Simulation summary

Compound	Space group	Case	Method	Remark	Result	observed
TiTaGe	Pmmn	-	HSE	-	calculated band gap 0.0 eV	-
silicon carbide	P3m1	+3% biaxial strain in the (11-20) plane	HSEsol	-	softest optical mode frequency at q = 0 (negative if unstable) 166.9 1/cm	-
ordered ScAl<sub>0.25</sub>Ga<sub>0.75</sub>	Cm	at 5 GPa	GGA-PBEsol	-	density of states within about 0.2 eV of the Fermi energy 1.017 states/eV per atom	-
CsMgTlF4	I4mm	-	vdW-DF-cx	without LO-TO splitting	highest Γ-point phonon frequency 438 1/cm	-
ordered AuIn<sub>0.5</sub>Ga<sub>0.5</sub>Te<sub>2</sub>	I-42m	-	MACE-MPA-0 (machine-learned potential)	-	C<sub>44</sub> 15.62 GPa; Poisson's ratio (Voigt–Reuss–Hill average) 0.377; isotropic aggregate V<sub>P</sub> 2.906 km s⁻¹; isotropic aggregate V<sub>S</sub> 1.292 km s⁻¹; Debye temperature (elastic) 135.6 K	-
InSbF6	C2/m	-	r2SCAN+D3(BJ)-ATM	doubtful: it includes the strain energy of another functional's geometry	formation enthalpy -2.5 eV per atom	-
Ga2AlAs3	Pmm2	-	GGA-PBEsol	-	formation enthalpy -0.4 eV per atom	-
InGa2As3	P63mc	on the lattice of InGa2P3	r²SCAN	-	calculated minimum direct band gap 0.877 eV	-
Mg<sub>2</sub>AgInS<sub>4</sub>	Cm	-	GGA-PBEsol	-	formation enthalpy -0.9 eV per atom	-
sulphur trioxide	P2<sub>1</sub>/c	-	SevenNet-l3i5+D3(BJ) (machine-learned potential)	-	volume per atom 14 Å³/atom	volume = 13.78 Å³/atom (diffraction)
LaY<sub>3</sub>Sb<sub>2</sub>Se<sub>2</sub>	Pm	-	r2SCAN+SOC	-	density of states within about 0.2 eV of the Fermi energy 0.400 states/eV per atom	-
AuCu2SbS4	I-42m	-2% uniaxial strain along [001]	HSE	doubtful	calculated minimum direct band gap 0.521 eV	-
chalcopyrite CuBS<sub>2</sub>	-	+1% uniaxial strain along [110]	r²SCAN	-	ε(0) 9	-
Ra<sub>4</sub>AsP<sub>3</sub>H<sub>4</sub>	R3m	-	GGA-PBEsol	-	isotropic aggregate V<sub>S</sub> 1.698 km s⁻¹; Debye temperature (elastic) 189.7 K	-
LiCuGa<sub>2</sub>Se<sub>4</sub>	I-42m	-	r²SCAN	-	volume per atom 22 Å³/atom	-
Hf<sub>2</sub>Ge	I4/mcm	+4.5% uniaxial strain along [100]	HISS+SOC	-	calculated band gap 0.0 eV	unstrained Hf2Ge (I4/mcm): band gap = 0 eV (metallic, no gap)
chromium disilicide	I4/mmm	-	GGA-PBEsol	without LO-TO splitting	highest Γ-point phonon frequency 492 1/cm	CrSi2 (P6422): highest zone-centre phonon = 456 cm⁻¹ (single crystal, 295 K, circularly polarised Raman)
K<sub>2</sub>CaGeO<sub>4</sub>	I-4	-	SevenNet-l3i5 (machine-learned potential)	-	C<sub>44</sub> 23.79 GPa; Poisson's ratio (Voigt–Reuss–Hill average) 0.345; isotropic aggregate V<sub>P</sub> 4.631 km s⁻¹; isotropic aggregate V<sub>S</sub> 2.253 km s⁻¹; Debye temperature (elastic) 285.6 K	-
A15 V<sub>3</sub>Au	-	+1.6% biaxial strain in the (110) plane	HSE	-	softest optical mode frequency at q = 0 (negative if unstable) 98.51 1/cm	-
Mg4ZnCd3Hg4	P-43m	-	MS-PBEl	-	formation enthalpy -0.1 eV per atom	-
Sr<sub>5</sub>Mg	P4/mmm	-	LDA	doubtful: it includes the strain energy of another functional's geometry	formation enthalpy 0.0 eV per atom	-
Mg2GeO4	Fd-3m	+1.5% uniaxial strain along [001]	HSE	-	softest optical mode frequency at q = 0 (negative if unstable) 204.8 1/cm	-
wurtz-stannite AgCd<sub>2</sub>GaS<sub>4</sub>	-	-	r²SCAN	-	lattice parameter a 8.177 Å; b-axis lattice constant 6.926 Å; cell parameter along the c axis 6.631 Å; density 4.693 g/cm^3; average nearest-neighbor distance ⟨d<sub>NN</sub>⟩ 2.379 Å	a = 8.139, b = 6.939, c = 6.601 Å (on the paper's own axes), density = 4.726 g/cm³ (orthorhombic, X-ray density)
VCo	Cmmm	-	GGA-PBEsol	-	softest optical mode frequency at q = 0 (negative if unstable) 116.3 1/cm	-